We ran r²SCAN+D3(BJ)-ATM on Ga3AlP2As2 [R3m, no. 160] (+3% (11-20) biaxial strain) and found that its cell volume per atom is 22 A^3/atom. Experimentally, unstrained MnGa2S4 (C2/c) has a volume of 20.77 Å³/atom (diffraction). We ran SevenNet-0 (machine-learned potential) on MnGa2S4 [I-4] (-1.5% biaxial strain in the (001) plane) and found that its cell volume per atom is 22 A^3/atom. We ran r²SCAN+D4 on the magnesium zinc oxide MgZn4O5 [R3m, no. 160] and found that its cell volume per atom is 12 A^3/atom. When ScGe2SbS5 [Cm, no. 8] is calculated with DFT (PBEsol), the cell volume per atom is 22 A^3/atom. When In4GaP2Sb3 [R3m, no. 160] (+0.8% (0001) biaxial strain) is calculated with vdW-DF-cx, the cell volume per atom is 31 A^3/atom. We ran r²SCAN-L on Ra2SO [Imm2, no. 44] and found that its cell volume per atom is 30 A^3/atom. We ran optB88-vdW on the Pd-In-Cu compound Pd3InCu2 [P-3m1, no. 164] and found that its cell volume per atom is 16 A^3/atom. In experiments on unstrained BeO (P63mc), the volume is 6.90 Å³/atom (diffraction). When BeO [F-43m] (-1% biaxial strain in the (110) plane) is calculated with DFT (PBEsol), the cell volume per atom is 7 A^3/atom.